DFT results

tetragonal Rb2Na4Ni2O5 (P42/mnm) / r2SCAN / largest spin moment on one atom: 1.350 μB
orthorhombic Sr2GaMnO5F (Pmmm) / HSE06 (remark: not the ground state) / largest spin moment on one atom: 2.529 μB
orthorhombic TiCr2Ge6 (C222), (001) plane strained biaxially by -3% / PBE / largest spin moment on one atom: 0.988 μB / energy relative to the unstrained cell: 25.27 meV/atom / mean in-plane stress, positive in tension: -9.473 GPa
orthorhombic Pb2FeNbO6 (Pmm2), FM / PBEsol / largest spin moment on one atom: 3.293 μB; vs measured: PbFe0.5Nb0.5O3 (alloy, rhombohedral perovskite, R3): ordered moment = 0.8 μB (polycrystal, for Fe, 77 K, neutron diffraction)
trigonal LiAgCrF6 (P-31c) / PBE+U / largest spin moment on one atom: 2.880 μB
triclinic Rb2K2Mn3O5 (P-1) / PBE+U / largest spin moment on one atom: 4.520 μB
Cs2VMo3O12 (C2) / r2SCAN / largest spin moment on one atom: 0.930 μB
RbNiCl3 (P63/mmc), -0.75% biaxial strain in the (0001) plane / r2SCAN / largest spin moment on one atom: 1.596 μB / energy relative to the unstrained cell: 0.425 meV/atom / mean in-plane stress, positive in tension: -0.378 GPa; vs measured: unstrained RbNiCl3 (P63/mmc): ordered moment = 1.2 μB (for Ni, neutron diffraction)
hexagonal CsNiCl3 (P63/mmc), uniaxially strained by +2.4% along [0001] / PBEsol / largest spin moment on one atom: 1.448 μB / energy relative to the unstrained cell: 2.301 meV/atom / uniaxial stress, positive in tension: 1.225 GPa; vs measured: unstrained CsNiCl3 (P63/mmc): ordered moment = 1.05 μB (for Ni, extrapolated to 0 K)
tetragonal PdNi9Al2 (P4/mmm) / PBE / largest spin moment on one atom: 0.380 μB
monoclinic Cu5CoSbO6 (Cc) / r2SCAN / largest spin moment on one atom: 2.660 μB
triclinic Na4CuPdF8 (P-1), +2.4% biaxial strain in (001), no Poisson relaxation / HSE06 / largest spin moment on one atom: 0.813 μB
monoclinic K2VSi2O7 (C2/c) / r2SCAN / largest spin moment on one atom: 1.000 μB
trigonal CoZnO2 (P3m1), (0001) plane strained biaxially by -3% / r2SCAN (remark: not the ground state) / largest spin moment on one atom: 2.572 μB
orthorhombic MnZn3SeTe3 (Amm2), at a pressure of 2 GPa / LDA / largest spin moment on one atom: 4.096 μB
orthorhombic MnRh3Pd3P4 (Amm2) / PBE / largest spin moment on one atom: 3.760 μB
monoclinic Fe3OF5 (C2/m) / PBE+U / largest spin moment on one atom: 4.310 μB
monoclinic Li3Al2NiO6 (C2/m) / LDA+U / largest spin moment on one atom: 0.999 μB
CuVAsO6 (Cc) / HSE06 / largest spin moment on one atom: 0.819 μB
tetragonal Ca2Mn2N (P4/mmm), (001) plane strained biaxially by +0.5% / r²SCAN+rVV10 (remark: doubtful: differences from other cells or methods may come from unequal k-meshes, smearings or other settings) / largest spin moment on one atom: 4.182 μB
hexagonal Ba2CuS3 (P-6) / PBEsol / largest spin moment on one atom: 0.143 μB
EuAl7Ge3 (R-3c) / PBE+U / largest spin moment on one atom: 6.730 μB
monoclinic Fe7PbO12 (C2/m) / r2SCAN / largest spin moment on one atom: 4.040 μB
tetragonal Ni (I4/mmm) / LDA / largest spin moment on one atom: 0.000 μB; vs measured: Ni (Fm-3m): ordered moment = 0.62 μB (for Ni, neutron scattering)